First-principles data

[DFT-HSE06] PbLaO (#129): average volume per atom = 24.1 A^3/atom
[DFT-PBEsol] Cu₆Au₅Ni (#65): average volume per atom = 13.7 A^3/atom
[DFT-PBEsol] RhScSi₃ (#65): average volume per atom = 16.2 A^3/atom
[DFT-PBEsol] RuCoP₂ (#11): average volume per atom = 12.3 A^3/atom
[DFT-HSE06] Pd5Au3 (Cmmm): average volume per atom = 15.9 A^3/atom
[DFT-PBEsol] Mg4Pt4Zn3In (P-43m): average volume per atom = 19.0 A^3/atom
[DFT-r2SCAN] V₃TiC₂As₂ (#8): average volume per atom = 12.1 A^3/atom
[DFT-r2SCAN] orthorhombic FeB₄: average volume per atom = 7.1 A^3/atom [experiment: volume = 7.28 Å³/atom (diffraction)]